First-principles data

Calculations on RbMn4Se8 (R-3m) with r2SCAN+U yield a shear modulus of 9 GPa and a Young's modulus of 22 GPa.
With r2SCAN, we obtain for GeSiO₄ (P3₁21) a density of 3.50 g/cm³, an energy above competing phases of 49 meV/atom and a cohesive energy of 5.66 eV/atom.
With r2SCAN+U (on a learned potential's structures, which DFT didn't relax again where its forces were small, with any size correction from that potential's own relaxations), we obtain for inverse trirutile Cr₂WO₆ (P4₂/mnm) a migration barrier for interstitial H in all three directions of 1.315 eV.
Calculations on potassium sodium copper fluoride (K₃₀NaCuF₃₂) (Pm3̄m) (no spin) with PBE0 yield a density of 2.57 g/cm³.
With r2SCAN, we obtain for CeMg2Ni9 (R-3m) a volume of 13 Å³/atom.
With r2SCAN, we obtain for cobalt arsenide (CoAs) (P6₃/mmc) a density of 8.21 g/cm³, an energy above competing phases of 43 meV/atom, a cohesive energy of 3.96 eV/atom and a states at Fermi level of 0.49 per eV per atom. In the lab, CoAs (Pnma) shows a density of 8.22 g/cm³ (300 K).
With HSE06, we obtain for Ga4GeSb2Se (I-42m) a calculated least direct gap of 0.65 eV and a calculated band gap with spin-orbit coupling of 0.46 eV.
Calculations on gallium aluminum phosphide (Ga₃AlP₄) (P4̄3m) with r2SCAN yield a bulk modulus of 88 GPa.
With r2SCAN, we obtain for Hf₃CN₂ (Immm) a resistivity at 300 K of 12 μΩ cm.
With r2SCAN, we obtain for MgZrBi intermetallic (P4/nmm) a formation energy of -0.2 eV/atom.
With r2SCAN+rVV10, we obtain for Sr2Sb (I4/mmm) a volume of 37 Å³/atom. Experimentally, Sr2Sb (I4/mmm) has a volume of 36.29 Å³/atom (diffraction).
Calculations on NaAlSe2 (I4/mcm) with the study of doping limits (r2SCAN, against HSE06's band edges) yield a n-type doping limit below the conduction-band bottom of 1.39 eV.